First-principles data

According to HSE06 hybrid DFT, La₁₅YSi₂₄O₇₂ [P1] has a calculated energy band gap of 6.12 eV.
According to HSE06 hybrid DFT, Cs3AuGe4 [Pmmn] has a calculated energy band gap of 1.31 eV.
At the r2SCAN meta-GGA level, Na2Si2O5 [Pna21] shows a calculated energy band gap of 5.27 eV.
According to GW (G0W0 from r²SCAN), SmHfF₇ [P2₁/c] (remark: 4f levels left out) has a calculated energy band gap of 11.80 eV.
At the DD-RSH-CAM with spin-orbit coupling level, Ba₂MgO₃ [C2/c] shows a calculated energy band gap of 6.49 eV.
According to r²SCAN+U, Ca₈TaMo₁₅O₃₂ [C2] has a calculated energy band gap of 1.21 eV.
At the HSE06 hybrid DFT level, spinel CdAl₂Se₄ shows a calculated energy band gap of 2.47 eV. Measurements on CdAl2Se4 (I-4) find an optical gap of 2.95 eV (assuming a direct transition, at room temperature, by optical transmittance and reflectance, on a single crystal).
At the DD-r²SCANH with spin-orbit coupling level, Cd2ZnSe3 [Cc] shows a calculated energy band gap of 1.94 eV. When Cd2ZnSe3 (alloy, P63mc) is measured, the band gap is 1.99 eV (295 K, photoluminescence).